{"formula": "Cs3Bi7Se12", "sg": "Cm", "xc": "DFT (PBEsol)", "smallest first-neighbour distance of selenium [Å]": 2.787, "d_max from Se to its first coordination shell [Å]": 3.182}
{"formula": "cubic boron nitride (BN)", "sg": "#225", "lab value": "BN (cubic, F-43m): shear modulus = 409 GPa (isotropic average); BN (α, P63/mmc): Young's modulus = 84.83 GPa (ceramic, 298 K, hot-pressed, parallel to pressing direction)", "xc": "DFT (PBEsol)", "GH [GPa]": 342.6, "isotropic Young's modulus in the Voigt–Reuss–Hill (VRH) scheme [GPa]": 800.1, "C11 [GPa]": 577.3, "C12 [GPa]": 313.1, "C44 [GPa]": 634.7}
{"formula": "monoclinic Sc3Ga2Al3N8", "sg": "#6", "xc": "MACE-MPA-0 (machine-learned potential)", "remark": "without LO-TO splitting", "highest phonon wavenumber at q = 0 (without LO–TO splitting) [cm^-1]": 712}
{"formula": "AgI", "sg": "Fm-3m", "lab value": "AgI (wurtzite, P63mc): band gap = 2.8 eV (300 K)", "xc": "GFN1-xTB (tight binding)", "calculated minimum direct band gap [eV]": 3.276}
{"formula": "orthorhombic TiSnS4", "sg": "#74", "xc": "DFT (PBEsol)", "mean atomic volume [Å3/atom]": 21.1}
{"formula": "tetragonal SnSiO4", "sg": "#82", "case": "+0.5% biaxial strain parallel to (110)", "xc": "DFT (PBEsol)", "mean atomic volume [Å3/atom]": 18.0}
{"formula": "orthorhombic Cu6ZnBi", "sg": "#25", "case": "+2% equibiaxial strain in (010), other strain components zero", "xc": "SevenNet-l3i5 (machine-learned potential)", "strain energy per atom [meV atom⁻¹]": 7.951, "average in-plane normal stress (+ tensile, − compressive) [GPa]": 4.171}
{"formula": "alpha-caesium chloride", "sg": "#221", "case": "+0.75% biaxial strain parallel to (001)", "lab value": "unstrained CsCl (Pm-3m): volume = 35.04 Å³/atom (diffraction)", "xc": "AM05", "mean atomic volume [Å3/atom]": 35.6}
{"formula": "trigonal BiNb2SbS4", "sg": "#164", "xc": "PET-OMAD-S (machine-learned potential)", "GH [GPa]": 23.85, "isotropic Young's modulus in the Voigt–Reuss–Hill (VRH) scheme [GPa]": 65.24, "C11 [GPa]": 139.3, "C12 [GPa]": 61.90, "C13 [GPa]": 34.49, "C33 [GPa]": 200.9}
{"formula": "tetragonal TiTaRu2", "sg": "#123", "xc": "DFT (PBE)", "bulk modulus K [GPa]": 231}
{"formula": "orthorhombic Cd3Sn5Se8", "sg": "#42", "xc": "vdW-DF-C09", "mean atomic volume [Å3/atom]": 26.7}
{"formula": "trigonal Mo4SSe7", "sg": "#156", "case": "+1% biaxial strain parallel to (0001)", "xc": "GLLB-SC", "calculated bandgap [eV]": 0.67}
{"formula": "orthorhombic calcium manganese oxide (CaMnO3)", "sg": "#62", "lab value": "ordered moment = 2.7 μB (perovskite, for Mn, 97% of Mn as Mn4+)", "xc": "PBE+U", "largest single-site spin moment (m_max) [μB]": 3.160}
{"formula": "GeSc4Te7", "sg": "P-3m1", "xc": "rev-vdW-DF2", "minimum optical phonon frequency ω_min at the Γ point (imaginary modes negative) [cm^-1]": 17.76}
{"formula": "Ni2AgCu3", "sg": "Pm", "xc": "EAM (force field)", "remark": "without LO-TO splitting", "highest phonon wavenumber at q = 0 (without LO–TO splitting) [cm^-1]": 266}
{"formula": "zinc-blende SiGe", "sg": "F-43m", "xc": "LAK", "GH [GPa]": 65.44, "isotropic Young's modulus in the Voigt–Reuss–Hill (VRH) scheme [GPa]": 154.7, "energy per atom referenced to the R-3m structure [meV atom⁻¹]": 10.59}
{"formula": "tetragonal CdHgBr4", "sg": "#115", "case": "+1.5% equibiaxial strain in (001), other strain components zero", "xc": "GW (G0W0@PBE)", "calculated minimum direct band gap [eV]": 3.189}
{"formula": "cubic LiLu4AlSe8", "sg": "#216", "case": "+2.4% equibiaxial strain in (110), other strain components zero", "xc": "DFT (PBEsol)", "⟨dNN⟩ [Å]": 2.587, "smallest first-neighbour distance of lutetium [Å]": 2.721, "d_max from Lu to its first coordination shell [Å]": 2.913}
{"formula": "trigonal Sr5Ni2V3O14", "sg": "#164", "xc": "r2SCAN meta-GGA", "largest single-site spin moment (m_max) [μB]": 1.610}
{"formula": "cubic Lu2CoTiO6", "sg": "#225", "xc": "HSE06 hybrid DFT", "remark": "doubtful: the run may have ended in a false, metastable or unconverged electronic or spin state", "magnetic moment per atom [μ_B/atom]": 0.09}
{"formula": "cubic perovskite cadmium hafnate", "xc": "r2SCAN meta-GGA", "remark": "doubtful", "mean atomic volume [Å3/atom]": 13.4}
{"formula": "CoFe7N2", "sg": "P4/mmm", "xc": "DFT (PBE)", "density of electronic states g(E) within roughly 0.2 eV on either side of the Fermi level [states/eV per atom]": 1.032, "spin polarization near EF [%]": -53.91, "largest single-site spin moment (m_max) [μB]": 2.975}
{"formula": "monoclinic Ge3Si3N8", "sg": "#9", "case": "+2.4% equibiaxial strain in (001), other strain components zero", "xc": "HSE06@PBE", "calculated minimum direct band gap [eV]": 4.140}
{"formula": "Re3S4Se2", "case": "sheet", "xc": "revPBE", "density of electronic states g(E) within roughly 0.2 eV on either side of the Fermi level [states/eV per atom]": 0.395}